Calculated properties

Within r2SCAN+U, wolframite-type MgWO4 (P2/c) is found to have an atomic volume of 10.9 Å3/atom. As measured, it has a volume of 10.98 Å³/atom (diffraction).

RbK2Cu3P2 (R-3m, rhombohedral) was studied in HSEsol, where its total magnetic moment per atom equals 0.00 μ_B/atom.

MoO3 (molybdic oxide) (Pm, monoclinic) was studied in HSE, where its calculated band-gap energy equals 0.94 eV. In experiments on MoO3 (orthorhombic layered, Pnma), the band gap is 3.0 eV.

Within r²SCAN, LiCuO2 (P63mc, hexagonal) is found to have a mass density of 4.93 g/cc and an E_coh of 4.02 eV per atom.

HeCoF3 (I4/mcm, tetragonal) was studied in r2SCAN+U, where its heat of formation equals -1.68 eV per atom.

Within r2SCANh, calcite LuBO3 (R-3c) is found to have a total magnetic moment per atom of 0.00 μ_B/atom.

Within GGA-PBE, trirutile nickel tantalate is found to have a maximum on-site magnetic moment of 1.55 μ_B, a magnetisation μ0M of 0.00 T and an energy of the lowest non-ferromagnetic order relative to the ferromagnetic state of -14 meV per magnetic atom. Experiment gives it an ordered moment of 1.93 μB (tri-rutile, for Ni, 2 K, neutron powder diffraction).

Al2CrMoO6 (R3, rhombohedral) was studied in HSE, where its calculated min. direct gap equals 3.94 eV and its mass density equals 5.21 g/cc.

Li3Ca4Mg5 (P-6m2, hexagonal) was studied in r²SCAN, where its total magnetic moment per atom equals 0.00 μ_B/atom.

Within r2SCAN+U, CsMnReCl7 (P3m1, trigonal) is found to have a mass density of 3.67 g/cc and a decomposition energy (negative if stable) of 88 meV atom⁻¹.

Cu3CoGe4O12 (Im-3, cubic) was studied in r²SCAN, where its maximum on-site magnetic moment equals 2.68 μ_B, its magnetisation μ0M equals 0.38 T and its energy of the lowest non-ferromagnetic order relative to the ferromagnetic state equals 2 meV per magnetic atom.

NaRuIrO6 (P312, trigonal) was studied in HSE, where its atomic volume equals 13.1 Å3/atom.